First-principles data

1. GaAlO3 (space group Cm), +1.6% uniaxial strain along [001], other dimensions held: HSEsol theoretical smallest valence-to-conduction band gap at the same k-point 4.981 eV; vs observed: GaAlO3 (alloy, R-3c): band gap = 6.45 eV (film, XPS energy-loss onset)
2. ordered PbS0.5Se0.5, nanosheet, strained -1.5% along both in-plane axes: PBEsol (remark: doubtful) longest Pb–neighbour distance in the first coordination sphere 2.963 Å
3. Cd2HgS3 (space group I-4m2): HSE06@PBE (remark: doubtful: the k-mesh, or the interpolation on it, may be too coarse) theoretical smallest valence-to-conduction band gap at the same k-point 1.374 eV
4. Hf2EuBaO6 (space group P4/mmm, #123): PBEsol volumetric mass density 8.815 g/cm^3, mean NN distance 2.228 Å, lattice parameter a 5.828 Å, unit-cell parameter c 4.117 Å, mean distance d_avg of the 6 nearest atoms from the Hf site 2.060 Å
5. SnPbBa2O6 (space group Fm-3m, #225): RPBE volume per atom 16.4 Å^3/atom
6. Ti3MoS8 (space group P-6m2), +2.4% uniaxial strain along [11-20]: GFN1-xTB (tight binding) (remark: doubtful: the cells may be in different spin or electronic states, so their differences needn't come from the stated change) density of states within about 0.4 eV of the Fermi energy 0.620 states/eV per atom, elastic strain energy 3.517 meV/atom
7. GaBNP (space group P3m1, #156), at a pressure of 1 GPa: LDA density of states within about 0.2 eV of the Fermi energy 0.147 states/eV per atom
8. Ga3In2N2As3 (space group Imm2, #44): PET-OMAD-S (machine-learned potential) Debye temperature from elastic constants 320.4 K
9. TiZrHfN3 (space group Imm2, #44): vdW-DF-C09 heat of formation -2.24 eV atom⁻¹
10. Ge2N2O (space group Cmc2_1, #36), -3% (010) biaxial strain, out-of-plane dimension fixed: PBE CBM effective mass 0.33 m_0
11. phi-In2Ag (space group I4/mcm, #140), biaxial ε_∥ = +1.2%, (100) plane: PBE theoretical band gap 0.00 eV; vs observed: unstrained In2Ag (C16, I4/mcm): band gap = 0 eV (a metal, no gap)
12. ordered W0.25Mo0.75S1.5Se0.5 (space group Pm, #6), uniaxial strain ∥ [010]: +1%, transverse dimensions constant: r2SCAN+D3(BJ) theoretical band gap 0.93 eV